Computed values

HfW2TiO8 (Cmmm)
functional: PET-MAD-S 1.6 (machine-learned potential)
shear modulus (Hill average): 100.3 GPa
Young's modulus (Hill average): 264.9 GPa
Poisson's ratio (Hill average): 0.321
longitudinal speed of sound in a polycrystal: 6.565 km/s
transverse speed of sound in a polycrystal: 3.372 km/s
elastic Debye temperature: 500.6 K

3C-SiC (F-43m)
functional: PET-OMAD-S (machine-learned potential)
shear modulus (Hill average): 172.9 GPa
Young's modulus (Hill average): 408.1 GPa
elastic constant C11: 369.9 GPa
elastic constant C12: 134.2 GPa
elastic constant C44: 223.6 GPa
Poisson's ratio (Hill average): 0.180
lab value: shear modulus 192 GPa (zinc blende (3C, beta), quoted earlier experiment), Young's modulus 450 GPa (polycrystal, CVD, average of commercial grades), C11 399 GPa (3C, Brillouin spectroscopy), C12 132 GPa (give or take 10), C44 256 GPa (β, single crystal, 298 K), Poisson's ratio 0.19 (β)